According to hybrid DFT (HSE06), cubic BTO (space group Pm3̄m) (sheared by +3.6% between the [001] and [110] axes) has a computed energy gap of 2.98 eV. In experiments on unstrained BaTiO3 (Pm-3m), the band gap is 3.41 eV (thermal gap from high-temperature equilibrium conductivity (above 600 C), conductivity minimum vs PO2). According to DFT-PBE, WMo2VSe8 (space group Pmm2) (on the lattice of WMo2VS8) has a computed energy gap of 0.00 eV. According to hybrid DFT (HSE06), CdHgSSe (space group Pmm2) (biaxial ε∥ = +2.4%, (001) plane) has a computed energy gap of 0.79 eV. At the HSE06@PBE level, ordered Ga₀.₃₇₅Al₀.₆₂₅N (space group Cm) (biaxial ε∥ = -0.5%, (001) plane) shows a computed energy gap of 4.64 eV. According to TPSS, NaMnF₃ (sodium manganese trifluoride) (space group Pm3̄m) has a computed energy gap of 1.39 eV. According to DFT (r2SCAN), RuNiGe₄ (space group R3̄m) (+2% equibiaxial strain in (101̄0), other strain components zero) has a computed energy gap of 0.00 eV. According to GW (G0W0@PBE), BAl₂N₃ (space group Immm) has a computed energy gap of 3.31 eV. At the PBE0 level, KBiHf₂O₆ (space group P4/mmm) shows a computed energy gap of 4.14 eV. At the HSE06@PBE level, LiBiSn₂O₆ (space group R3) (at 6 GPa) shows a computed energy gap of 3.29 eV. At the SCAN level, Sr₂SnTiO₆ (space group P4/mmm) shows a computed energy gap of 2.41 eV. According to DFT-PBEsol, SnSi₂O₆ (space group C2) (biaxial ε∥ = +0.75%, (001) plane) has a computed energy gap of 3.34 eV. According to PBE0@PBE, LiAgF2 (space group R-3m) has a computed energy gap of 3.97 eV. According to GW (G0W0@PBE), YNbO4 (space group P-4m2) has a computed energy gap of 2.97 eV. When YNbO4 (C2/c) is measured, the optical gap is 4.1 eV (absorbance spectrum). According to PBE0@PBE, GaAlO₃ (space group Cm) (at 5 GPa) has a computed energy gap of 5.64 eV. Experimentally, GaAlO3 (alloy, R-3c) has a band gap of 6.45 eV (film, XPS energy-loss onset). According to r2SCAN+D3(BJ), Ti5S7Se3 (space group P3m1) has a computed energy gap of 0.00 eV. According to GW (G0W0@PBE), SnGeSi₂O₈ (space group Cmm2) (+3.6% axial strain in the [100] direction) has a computed energy gap of 4.40 eV. At the HSE06@PBE level, Cd₂SO₄ (space group P2/c) shows a computed energy gap of 2.54 eV. At the r2SCAN+rVV10 level, Sc3AlN4 (space group R-3m) shows a computed energy gap of 0.59 eV. According to PBE0@PBE, ZnTa2O6 (space group P42/mnm) (-1.6% uniaxial strain along [110]) has a computed energy gap of 5.37 eV. As measured, unstrained ZnTa2O6 (Pbcn) has a band gap of 4.36 eV. According to DFT-PBE, ordered Ge₀.₂₅Si₀.₇₅ (space group P3m1) (biaxial ε∥ = -1.2%, (0001) plane) has a computed energy gap of 0.46 eV. According to DFT-PBEsol, In₄AlP₂Sb₃ (space group Imm2) (biaxial ε∥ = +1%, (001) plane) has a computed energy gap of 0.00 eV. According to PBE+D3(BJ), Hg2TeO3 (space group Pma2) has a computed energy gap of 1.89 eV. At the DFT (r2SCAN) level, IrCoAl₄ (space group Cmmm) (+1.5% axial strain in the [100] direction) shows a computed energy gap of 0.00 eV. According to HSE06@PBE, Nb2O5 (space group Pbam) (+0.75% biaxial strain in the (010) plane) has a computed energy gap of 4.31 eV. In the lab, unstrained Nb2O5 (phase not stated) shows a band gap of 3.4 eV (approximate). According to PW91, ScAlO3 (space group C2/c) has a computed energy gap of 3.93 eV. At the vdW-DF level, TiTaCSi (space group R3m) shows a computed energy gap of 0.00 eV. According to DFT-PBE, Zr₂CrCN₂ (space group P3̄m1) has a computed energy gap of 0.00 eV. At the DFT-PBE level, GaZnInO₄ (space group R3m) shows a computed energy gap of 1.14 eV. In experiments on GaZnInO4 (R-3m), the band gap is 3.5 eV (single crystal). At the DFT (LDA) level, Pt₃GeO₄ (space group Cm) (same cell size and shape as Sn₃GeO₄) shows a computed energy gap of 0.00 eV. According to DFT-PBEsol, CuMnO₂ (space group P1̄) (at 4.5 GPa) has a computed energy gap of 0.55 eV. At the PBE0 level, Ba₂TiSnO₆ (space group Fm3̄m) shows a computed energy gap of 4.95 eV. According to GLLB-SC, AlB₂P₂Sb (space group P3m1) (at 2.5 GPa) has a computed energy gap of 0.67 eV.